First-principles data

At the EAM (force field) level, Mo$_5$CuAl$_2$ (P$\bar{4}$m2) shows a C$_{44}$ of 62.57 GPa, a Poisson's ratio (Voigt–Reuss–Hill average) of 0.314, a polycrystalline P-wave velocity of 6.160 km s⁻¹, a polycrystalline transverse sound velocity of 3.210 km s⁻¹ and an elastic-constant Debye temperature T$_D$ of 421.9 K. When Te (P3121) at ambient pressure is measured, the longitudinal speed of sound is 2610 m/s. When Te (P3221) at ambient pressure is measured, the transverse speed of sound is 1.41 km/s (polycrystal, 98% dense, ultrasonic pulse-echo). When Te (hexagonal, P3121) at ambient pressure is measured, the Poisson's ratio is 0.33. When Te (trigonal, P3121) at ambient pressure is measured, the C44 is 31.4 GPa (adiabatic) and the Debye temperature is 153 K. According to PBEsol, tellurium (P3$_1$21) (at 1.5 GPa) has a C$_{44}$ of 55.44 GPa, a Poisson's ratio (Voigt–Reuss–Hill average) of 0.253, a polycrystalline P-wave velocity of 3.512 km s⁻¹, a polycrystalline transverse sound velocity of 2.021 km s⁻¹ and an elastic-constant Debye temperature T$_D$ of 213.1 K.